Experiment gives CuTi (P4/nmm) a volume of 14.22 Å³/atom (diffraction). gamma-CuTi was studied in GGA-PBEsol, where its average volume per atom equals 14 A^3/atom.

Within GGA-PBEsol, trigonal PbZnPAs (P3m1, #156) is found to have a lattice parameter a of 4.089 Å, a lattice constant c of 6.828 Å, a calculated density of 6.357 g/cm^3 and an average nearest-neighbour interatomic distance of 2.484 Å.

Within r2SCAN+D3(BJ), trigonal PtSnSSe3 (P3m1, #156) is found to have a computed bandgap of 0.3 eV.

Within MACE-MPA-0 (machine-learned potential), hexagonal zirconium molybdenum nitride ZrMoN2 (P-6m2, #187) (+0.5% biaxial strain in the (0001) plane) is found to have an E_strained − E_unstrained of 0.884 meV atom⁻¹ and a mean biaxial stress (tension positive) of 2.497 GPa.